With DFT-PBEsol, we obtain for hcp cobalt a spin moment of Co of 1.64 μB. As measured, it has an ordered moment of 1.71 μB (powder, for Co).
Calculations on bixbyite-type thulium(III) sulfide with revTPSS yield a lattice constant a of 12.499 Å. Measurements on Tm2S3 (Ia-3) find a = 12.489 Å (diffraction).
Calculations on cristobalite-type boron phosphate with DFT-r2SCAN yield an electronic permittivity of 2.53. Measurements on it find an electronic permittivity of 2.7 (tetragonal I-4, single crystal, in the basal plane, 300 K, FTIR reflectivity).
Calculations on bcc potassium with DFT-r2SCAN yield a bulk modulus of 4 GPa. When K (Im-3m) is measured, the bulk modulus is 3.2 GPa (300 K).
Calculations on NaCl-type potassium iodide with r2SCAN+D3 yield a highest phonon at Γ with LO-TO splitting of 142 cm⁻¹ and a LO phonon at Γ of 142 cm⁻¹. Experiment gives it a zone-centre LO phonon of 139 cm⁻¹ (rock-salt, single crystal, from assignment of second-order Raman spectra).
With DFT (LDA), we obtain for K2ZnSn2Se6 (space group P4/ncc) a calculated band gap of 1.35 eV. In the lab, K2ZnSn2Se6 (tetragonal) shows a band gap of 1.71 eV.
Calculations on cubic nickel oxide (NiO) (space group Fm-3m) with PBE+D3 (remark: D3 may have made this false) yield a TO phonon at Γ of 345 cm⁻¹. Measurements on it find a zone-centre TO phonon of 390 cm⁻¹ (rock-salt, far-IR reflectance).
Calculations on LaRu4P12 (space group Im-3) with LAK yield an elastic constant C33 of 286 GPa, an elastic constant C44 of 111 GPa and an elastic constant C66 of 111 GPa.